Computed values

| formula | space group | case | functional | mean atomic volume [Å³/atom] | lab value |
|---|---|---|---|---|---|
| 2H-WS2 | P63/mmc | +1.5% biaxial strain in the (0001) plane | r2SCAN+D3(BJ) | 18.4 | unstrained WS2 (P63/mmc): volume 17.68 Å³/atom (diffraction) |
| Ni1 P1 Ti1 | P63/mmc | - | r2SCAN | 13.1 | - |